Task: estimate the PET-OMat-S (machine-learned potential) result for FePd14Pt [#38] (remark: without LO-TO splitting).
Answer: highest Γ-point phonon frequency 219 1/cm

Q: What does GGA-PBEsol give for CaLiBi [P63/mmc] (remark: without LO-TO splitting)?
A: The highest Γ-point phonon frequency is 379 1/cm.

In experiments on Mg2GeO4 (Fd-3m), the highest zone-centre phonon is 777 cm⁻¹ (powder, Raman).
Q: What does LDA give for Mg2GeO4 [I4/mmm] (remark: without LO-TO splitting)?
A: The highest Γ-point phonon frequency is 845 1/cm.

Q: What does MACE-MPA-0 (machine-learned potential) give for Al3BInP5 [#8] (remark: without LO-TO splitting)?
A: The highest Γ-point phonon frequency is 500 1/cm.

Measurements on unstrained Mg2Si (Fm-3m) find a highest zone-centre phonon of 267 cm⁻¹ (at 300 K).
Task: estimate the optB88-vdW result for antifluorite Mg2Si (uniaxial strain ∥ [111]: +0.8%) (remark: without LO-TO splitting).
Answer: highest Γ-point phonon frequency 275 1/cm

Q: What does PET-OMat-S (machine-learned potential) give for CuGa4Ru5 [#123] (remark: without LO-TO splitting)?
A: The highest Γ-point phonon frequency is 232 1/cm.

Task: estimate the r²SCAN result for a two-dimensional structure of AmBrO (biaxial strain ε_∥ = +0.75%) (remark: without LO-TO splitting).
Answer: highest Γ-point phonon frequency 448 1/cm

Q: What does r²SCAN+D3(BJ) give for C5H10CdN4O4S2 [#19] (4 GPa) (remark: without LO-TO splitting)?
A: The highest Γ-point phonon frequency is 3572 1/cm.

Task: estimate the GGA-PBEsol result for NbZn2Sn [P4/mmm] (remark: without LO-TO splitting).
Answer: highest Γ-point phonon frequency 220 1/cm

Task: estimate the MACE-MPA-0 (machine-learned potential) result for BaGeS4Sr [#11] (remark: without LO-TO splitting).
Answer: highest Γ-point phonon frequency 379 1/cm

Task: estimate the MACE-MPA-0 (machine-learned potential) result for Co9InSn2 [#164] (remark: without LO-TO splitting).
Answer: highest Γ-point phonon frequency 219 1/cm

Q: What does HSE give for Ge4NiOsY2 [#38] (remark: without LO-TO splitting)?
A: The highest Γ-point phonon frequency is 286 1/cm.

Q: What does EAM (force field) give for Ag7Ni [#12] (remark: without LO-TO splitting)?
A: The highest Γ-point phonon frequency is 190 1/cm.

Q: What does HSE give for NbCr3Al2C2 [P3m1] (remark: without LO-TO splitting)?
A: The highest Γ-point phonon frequency is 713 1/cm.

Q: What does GGA-PBEsol give for Cs3KO8 [#5] (remark: without LO-TO splitting)?
A: The highest Γ-point phonon frequency is 1188 1/cm.

Task: estimate the PET-OMat-S (machine-learned potential) result for Au7PdPt [#162] (remark: without LO-TO splitting).
Answer: highest Γ-point phonon frequency 160 1/cm

Task: estimate the GGA-PBEsol result for Li2O3Si [#36] (uniaxial strain ∥ [010]: +3.6%) (remark: without LO-TO splitting).
Answer: highest Γ-point phonon frequency 1002 1/cm

Task: estimate the SevenNet-l3i5 (machine-learned potential) result for CsY2F7 [Cmmm] (remark: without LO-TO splitting).
Answer: highest Γ-point phonon frequency 474 1/cm

Q: What does LDA give for SiSn [#186] ((0001) in-plane biaxial strain of +3%) (remark: without LO-TO splitting)?
A: The highest Γ-point phonon frequency is 333 1/cm.

Task: estimate the LDA result for N2OTaY [#99] (remark: doubtful: it relaxed to a cell whose proportions differ from the given one's by over 8%; without LO-TO splitting).
Answer: highest Γ-point phonon frequency 708 1/cm

Q: What does vdW-DF-C09 give for LiRhTlV [#216] (remark: without LO-TO splitting)?
A: The highest Γ-point phonon frequency is 432 1/cm.

Q: What does r²SCAN+D3(BJ) give for C2Cl16Si6 [#2] (3 GPa) (remark: without LO-TO splitting)?
A: The highest Γ-point phonon frequency is 905 1/cm.

Q: What does HSE give for Lu4SbSe3 [#139] (remark: without LO-TO splitting)?
A: The highest Γ-point phonon frequency is 204 1/cm.

Q: What does EAM (force field) give for Al2Mo5Ti [#115] (remark: without LO-TO splitting)?
A: The highest Γ-point phonon frequency is 383 1/cm.